DFT results

- tetragonal CsAgMgTe2 (I-4m2), on the lattice of CsAgCdTe2: r2SCAN (remark: without LO-TO splitting) highest phonon wavenumber at q = 0 (without LO–TO splitting) 245 cm⁻¹
- rhombohedral Sr2AuZn (R3m): HSEsol cell volume per atom 34.3 Å3/atom
- cubic PtMgIn (F-43m): r2SCAN volumetric mass density 8.795 g cm⁻³, mean nearest-neighbor separation 2.736 angstrom, average nearest-neighbor distance around In (CN = 4) 2.736 angstrom, average nearest-neighbor distance around Mg (CN = 4) 2.736 angstrom
- orthorhombic ordered Ga0.8Al0.2Sb0.6As0.4 (Imm2): LDA (remark: doubtful: the gap is so narrow that the bands may be crossed or inverted) calculated band-gap energy 0.13 eV
- Cs2TiCl6 (Fm-3m): r2SCAN+D3(BJ) total (electronic + ionic) dielectric constant 5.9
- YTiAg4 (Cmmm): r2SCAN calculated band-gap energy 0.00 eV
- monoclinic Pb3SnS4 (C2/m), +1.5% biaxial strain in the (001) plane: r2SCAN strain energy per atom 3.939 meV per atom, mean in-plane stress (negative in compression) 1.587 GPa
- hexagonal gallium(III) sulfide, +1% biaxial strain in the (11-20) plane: PET-OMat-S (machine-learned potential) cell volume per atom 23.2 Å3/atom; vs measured: unstrained Ga2S3 (Cc): volume = 21.34 Å³/atom (294 K, diffraction)
- orthorhombic IrW3O8 (Immm): TM mean density of states in a window of roughly ±0.4 eV centred on E_F 0.478 states/eV per atom
- CaBiAsO6 (P312), +1% biaxial strain in the (11-20) plane: r2SCAN lowest optical-branch frequency at the BZ center (negative for an imaginary mode) 108.2 cm⁻¹, average electronic part of the relative permittivity 3.952, n_∞ (orientational average) 1.988
- tetragonal MoNi2Cu (P4/mmm): WC (remark: doubtful) average Fermi velocity 3.539 10⁵ m/s
- CdO (Pm-3n): PBEsol ν_H 0.424, longitudinal wave velocity of the polycrystalline aggregate 4.400 km/s, shear sound speed (polycrystalline) 1.599 km/s, θ_D from the mean sound velocity 199.0 K; vs measured: CdO (NaCl structure, Fm-3m): Debye temperature = 255 K (diffraction, neutral-atom scattering factors, X-ray Debye-Waller factors)
- CuAlSnSe4 (I-4), +2% biaxial strain in the (001) plane, other dimensions held: PBEsol calculated band-gap energy 0.50 eV; vs measured: unstrained CuAlSnSe4 (tetragonal): band gap = 1.9 eV
- cubic RuSn (P213): PBEsol+DMFT long-time d-shell moment in the paramagnet (maximum over sites) 0.150 μB, largest instantaneous d-shell magnetic moment 1.460 μB
- Cd4S2SeTe (Cm): PBEsol lattice parameter along the a axis 15.80 angstrom, b 4.289 angstrom, c-axis lattice parameter 7.397 angstrom, volumetric mass density 5.393 g cm⁻³, mean nearest-neighbor separation 2.580 angstrom, lattice angle β of the conventional cell 117.7 degrees
- trigonal TiPtS2Se2 (P-3m1), at 6 GPa: SG4 mean density of states in a window of roughly ±0.2 eV centred on E_F 0.251 states/eV per atom
- monoclinic gallium tantalate (C2/m), on the lattice of InTaO4: GW (G0W0 from r2SCAN) calculated minimum direct band gap 5.634 eV
- trigonal CaInP (P3m1): r2SCAN lattice parameter along the a axis 4.055 angstrom, c-axis lattice parameter 5.486 angstrom, volumetric mass density 3.952 g cm⁻³, mean nearest-neighbor separation 2.744 angstrom
- rhombohedral ordered InP0.4As0.2Sb0.4 (R3m): LDA (remark: doubtful: it includes the strain energy of another functional's geometry) enthalpy of formation -0.11 eV atom⁻¹
- trigonal Th2NAsO (P3m1): PBEsol (remark: doubtful) total (electronic + ionic) dielectric constant 25.7
- rhombohedral KNa2Au3SbP (R3m): PBEsol cell volume per atom 24.2 Å3/atom
- triclinic VCr3Se3S3 (P1): r2SCAN (remark: not the ground state) average nearest-neighbor distance around S (CN = 4) 2.423 angstrom
- monoclinic ordered MoS0.5SeTe0.5 (Pm), +1% biaxial strain in the (001) plane: HSE06+D3 first-shell Se bond distance (max.) 2.526 angstrom, strain perpendicular to the (001) plane -0.614 %
- hexagonal NaBC (P63/mmc), +3% biaxial strain in the (0001) plane: PBEsol cell volume per atom 10.0 Å3/atom